Simulation summary

compound, symmetry, case, method, remark, result, measured
Cu2FeGeSe4, Fmm2, "Al substituting for Ge, 1 in 4", SevenNet-l3i5 (machine-learned potential), -, energy of substitution -1.5 eV, -
triclinic MgCdTe2, P1, "silver substituting for cadmium (site 1 of 2), 1 in 8", GGA-PBEsol, -, energy of substitution 1.5 eV, -
Rb2ZrBr6, -, "film, in (111) orientation,, about 12 Å thick (on the ordered crystal's own axes), with Cs for the outermost Rb", HSE06, -, electron affinity 3.0 eV, -
Al2Rh2Ni3Ag, P-4m2, -, GGA-PBEsol, -, magnetic moment per atom 0.1 Bohr magnetons per atom, -
monoclinic HfPtS4, C2/m, "2D sheet, 1 layer", r²SCAN+D3(BJ), -, mean distance to the closest neighbouring atom 2.439 Å; distance between the outermost atomic planes 3.071 Å; unit-cell parameter a 3.580 Å; lattice constant b 12.01 Å, -
MgZr6Bi2, P-62m, "(10-10) surface, 13.5 Å film", r²SCAN+SOC, doubtful: it includes the strain energy of another functional's geometry, γ_surf 1.4 J m-2, -
TaRh3, -, "film, in (0001) orientation,, about 11 Å thick", GGA-PBEsol, -, mean density of states in a window of roughly ±0.2 eV centred on E_F 0.966 states/eV per atom, -
TaSnPtS6, Cm, "sheet, 1 layer", optB86b-vdW, doubtful, work function 5.4 eV, -
monoclinic Y4SbBi3, P2/c, -, MS2, doubtful: it includes the strain energy of another functional's geometry, formation energy -1.1 eV atom⁻¹, -
orthorhombic CuFe2S3, Pnma, "neutral hydrogen interstitial defect, 24-atom cell", BEEF-vdW, -, mean density of states in a window of roughly ±0.4 eV centred on E_F 0.681 states/eV per atom; spin polarization near E_F -3.98 %; cell spin magnetic moment 2.134 μB; maximum site-projected spin moment 0.494 μB, -
β-lithium orthotantalate, -, "selenium substituting for oxygen (site 4 of 4), 1 in 16", MN15-L, -, theoretical widest gap in the density of states around E_F 3.136 eV; theoretical HOMO-LUMO gap 3.136 eV, undoped Li3TaO4 (C2/c): smallest direct gap = 4.85 eV (diffuse reflectance)
trigonal Ba3Fe2InO9, P-3m1, "neutral missing iron atom, 30-atom cell", AM05, -, mean density of states in a window of roughly ±0.4 eV centred on E_F 0.552 states/eV per atom; maximum site-projected spin moment 2.414 μB, -
orthorhombic Sn2CN2O, Pccn, "chlorine substituting for oxygen, 1 in 8", r²SCAN+rVV10, -, theoretical widest gap in the density of states around E_F 0.672 eV; theoretical HOMO-LUMO gap 0.672 eV, -
tetragonal LaRh2CoB, P4/mmm, "neutral cobalt antisite on the lanthanum site, 30-atom cell, from the pure elements", MACE-MPA-0 (machine-learned potential), -, formation energy E_f 3.4 eV, -
orthorhombic Ag2ZnSiS2Te2, Fmm2, -, r²SCAN, -, cell volume per atom 25 Å^3/atom, -
tetragonal InAl4P5, I-4, "selenium substituting for phosphorus (next to 4 Al), 1 in 15", HSE06, -, theoretical widest gap in the density of states around E_F 2.338 eV; theoretical HOMO-LUMO gap 0.000 eV, -